DFT results

formula	space group	case	experiment	method	remark	calculated energy gap [eV]
KI	Fm$\bar{3}$m	after r2SCAN+rVV10 structural relaxation	band gap = 6.3 eV	HISS	-	5.4
SrZrO$_3$	Pnma	structure from r2SCAN relaxation	-	G0W0 from PBE	-	5.7
BaNd$_2$ZnO$_5$	I4/mcm	-	-	PBE0	4f levels left out	5.3
RbAuI$_3$	C2/m	after r2SCAN+rVV10 structural relaxation	band gap = 1.11 eV (distorted double perovskite, monoclinic, powder absorption spectroscopy)	CAM-B3LYP	-	2.9
TaCl$_3$	C2/m	-	-	DFT-HSE06	-	1.4
demicheleite-(I) (BiSI)	-	after r2SCAN+rVV10 structural relaxation	band gap = 1.63 eV (band-edge photoluminescence peak at room temperature)	G0W0 from r2SCAN, plus r2SCAN's shift by spin-orbit coupling	-	1.9
KAg$_2$PS$_4$	I$\bar{4}$2m	-	optical gap = 2.92 eV (at an unstated temperature, from a Tauc plot)	HSE06+D3	-	2.3
rock-salt RbF	Fm$\bar{3}$m	-	band gap = 10.3 eV	HSEsol	-	7.6
α-Na$_2$B$_4$O$_7$	P$\bar{1}$	-	-	PBE0	-	7.1
NdVO$_4$	I4$_1$/amd	-	optical gap = 3.72 eV (zircon, single crystal, 298 K, direct, optical absorption)	MS2	4f levels left out	3.3
wolframite InNbO$_4$	-	-	-	r2SCANh	-	4.7
orthorhombic Ag2SO4	Fddd	-	band gap = 3.86 eV (orthorhombic, powder, 300 K, UV-vis-NIR diffuse reflectance)	DFT-HSE06	-	3.1